{"compound": "MgZn2-type ZrOs2", "system": "pressure: 3 GPa", "method": "SevenNet-0 (machine-learned potential)", "volume [Å³ per atom]": 17, "measured": "ZrOs2 (P63/mmc) at ambient pressure: volume 16.57 Å³/atom (diffraction)"}
{"compound": "In4C2Ge", "space_group": "R3m", "method": "r2SCAN+rVV10", "remark": "doubtful: it includes the strain energy of another functional's geometry", "energy of formation [eV per atom]": 0.8}
{"compound": "TiNbSiGe", "space_group": "Pmmm", "method": "PET-OMAD-S (machine-learned potential)", "energy of formation [eV per atom]": -0.4}
{"compound": "Si5CGe4", "space_group": "R3m", "method": "r2SCAN", "volume [Å³ per atom]": 19}
{"compound": "TaW7N8", "space_group": "Fmm2", "method": "LDA", "density of states within about 0.4 eV of the Fermi level [states/eV per atom]": 0.456}
{"compound": "Mo4S5SeTe2", "space_group": "P3m1", "system": "-1.5% isotropic strain within the (0001) plane", "method": "LDA", "calculated band gap [eV]": 0.0}
{"compound": "cristobalite-type BPO4", "space_group": "I-4", "system": "-1.6% biaxial strain in the (001) plane", "method": "PBEsol", "strain normal to the (001) plane [%]": 0.885}
{"compound": "SrRuO3", "space_group": "I4/mcm", "system": "+1.2% uniaxial strain along [100]", "method": "MACE-MPA-0 (machine-learned potential)", "energy relative to the unstrained cell [meV/atom]": 0.725, "uniaxial stress, positive in tension [GPa]": 1.558}
{"compound": "WHfSi2", "space_group": "P-6m2", "method": "r2SCAN", "remark": "without LO-TO splitting", "top optical phonon [cm⁻¹]": 403}
{"compound": "27R-SiC", "space_group": "R3m", "system": "+1% isotropic strain within the (0001) plane", "method": "Tersoff (force field)", "volume [Å³ per atom]": 10, "measured": "unstrained SiC (27-layer polytype, R3m): volume 10.34 Å³/atom (diffraction)"}
{"compound": "L12 LaPd3", "space_group": "Pm-3m", "method": "PBEsol", "elastic constant C44 [GPa]": 57.97, "Poisson's ratio (Hill average)": 0.318, "longitudinal speed of sound in a polycrystal [km/s]": 4.363, "transverse speed of sound in a polycrystal [km/s]": 2.254, "elastic Debye temperature [K]": 286.8}
{"compound": "ZrWN2", "space_group": "P-6m2", "system": "uniaxially strained by +1% along [0001]", "method": "PBE", "volume [Å³ per atom]": 11}
{"compound": "ordered W0.5Mo0.5S2", "space_group": "Pm", "system": "+2.25% isotropic strain within the (001) plane", "method": "GFN1-xTB (tight binding)", "remark": "doubtful", "mean electron mass [electron masses]": 0.69}
{"compound": "hcp Co", "method": "MACE-MPA-0 (machine-learned potential)", "volume [Å³ per atom]": 11, "measured": "volume 11.08 Å³/atom (diffraction)"}
{"compound": "Ba3Sc2S6", "space_group": "I4/mmm", "method": "PET-OMAD-S (machine-learned potential)", "lowest optical phonon at the zone centre (negative if imaginary) [cm⁻¹]": 43.32}
{"compound": "ordered Ge0.25Si0.75O2", "space_group": "Immm", "system": "uniaxially strained by -4.5% along [010]", "method": "PBE", "calculated smallest direct gap [eV]": 3.996}
{"compound": "Ta2VCN2", "space_group": "Pm", "method": "WC", "density of states within about 0.2 eV of the Fermi level [states/eV per atom]": 0.279}
{"compound": "MgZn4O5", "space_group": "R3m", "system": "+4.5% biaxial strain in the (0001) plane", "method": "PBE", "volume [Å³ per atom]": 13}
{"compound": "Te", "space_group": "Pm-3m", "system": "-3% strain along the [110] axis, no transverse cell relaxation", "method": "WC+SOC", "density of states within about 0.2 eV of the Fermi level [states/eV per atom]": 0.564, "mean Fermi velocity [10⁵ m/s]": 14.47}
{"compound": "Sc3V3Bi2", "space_group": "Amm2", "system": "at 0.5 GPa", "method": "LAK", "remark": "doubtful", "density of states within about 0.2 eV of the Fermi level [states/eV per atom]": 1.029}
{"compound": "ScTaSe2Te2", "system": "2D sheet", "method": "PBEsol", "work function [eV]": 5.1}
{"compound": "In2GaPAs2", "space_group": "Immm", "system": "pressure: 1 GPa", "method": "PBEsol", "lattice constant a [Å]": 3.839, "lattice constant b [Å]": 5.501, "lattice constant c [Å]": 11.58, "density [g/cm³]": 6.522, "mean distance to the nearest neighbour [Å]": 2.659, "shortest distance from In to its first shell of neighbours [Å]": 2.681}
{"compound": "NbZrCN", "space_group": "R3m", "system": "at 10 GPa", "method": "PBEsol", "density of states within about 0.2 eV of the Fermi level [states/eV per atom]": 0.322, "mean Fermi velocity [10⁵ m/s]": 6.811}
{"compound": "TiPtSi", "space_group": "Pnma", "system": "+2% biaxial strain in the (010) plane", "method": "r2SCAN+rVV10", "remark": "without LO-TO splitting", "top optical phonon [cm⁻¹]": 437}